Computed values

Calculations on rhombohedral NiF3 in R-3c with DFT (PBE) yield an atomic volume of 11 Å³/atom.
Calculations on KCrVO6 in P-1 with r2SCAN+U yield an atomic volume of 14 Å³/atom.
Calculations on Rb3HgF5 in P6_3/mcm with r2SCAN+rVV10 yield an atomic volume of 19 Å³/atom.
With HSEsol, we obtain for Li2BaAs2 in Immm an atomic volume of 22 Å³/atom.
Calculations on Nd2O3 in R-3c with DFT (r2SCAN) yield an atomic volume of 17 Å³/atom. As measured, Nd2O3 (P321) has a volume of 15.35 Å³/atom (diffraction).
Calculations on OsBe4Si in F-43m with DFT (r2SCAN) yield an atomic volume of 9 Å³/atom.
Calculations on C2O2N2S2 in C2/c with r2SCAN+D4 yield an atomic volume of 14 Å³/atom.
Calculations on La3MoSb5 in P6_3/mcm (NM calculation) with r2SCAN+rVV10 yield an atomic volume of 27 Å³/atom.
Calculations on CaZnAsH in P3m1 with DFT (PBE) yield an atomic volume of 17 Å³/atom.
With DFT (r2SCAN), we obtain for TiMnAl in Amm2 an atomic volume of 15 Å³/atom.
With DFT (PBE), we obtain for Tl2PtF6 in P-3m1 an atomic volume of 18 Å³/atom.
Calculations on high-pressure Ama2 LiBH4 with DFT (PBE) yield an atomic volume of 9 Å³/atom.
With DFT (r2SCAN), we obtain for Ta2NiOs in Fm-3m an atomic volume of 15 Å³/atom.
Calculations on B3 BeS with DFT (PBE) yield an atomic volume of 14 Å³/atom.
With HSEsol, we obtain for ordered CdBr0.75Cl1.25 in Pm an atomic volume of 29 Å³/atom.
With r2SCAN+U+rVV10, we obtain for TiCl3 in C2/m an atomic volume of 24 Å³/atom. Measurements on it find a volume of 23.39 Å³/atom (diffraction).
Calculations on TaBO4 in I4_1/a with r2SCANh yield an atomic volume of 8 Å³/atom. Measurements on TaBO4 (I41/amd) find a volume of 8.82 Å³/atom (diffraction).
Calculations on Ba3Mg4Cu2Ge6 in I4/mmm with DFT (r2SCAN) yield an atomic volume of 23 Å³/atom.
With DFT (r2SCAN), we obtain for Li3Sc2Mg2B2 in P-6m2 an atomic volume of 18 Å³/atom.
With DFT (r2SCAN), we obtain for K3MnH5 in I4/mcm an atomic volume of 18 Å³/atom.
Calculations on Fe2O2(OH)Cl in Pmn21 with r2SCAN+U+rVV10 yield an atomic volume of 13 Å³/atom.
With DFT (r2SCAN), we obtain for CsCl-type LiPd in Pm-3m an atomic volume of 13 Å³/atom. Measurements on it find a volume of 13.19 Å³/atom (diffraction).
Calculations on MoAs2P2 in C2/c with DFT (r2SCAN) yield an atomic volume of 18 Å³/atom.
Calculations on IrBe3 in Pm-3n with DFT (PBE) yield an atomic volume of 10 Å³/atom.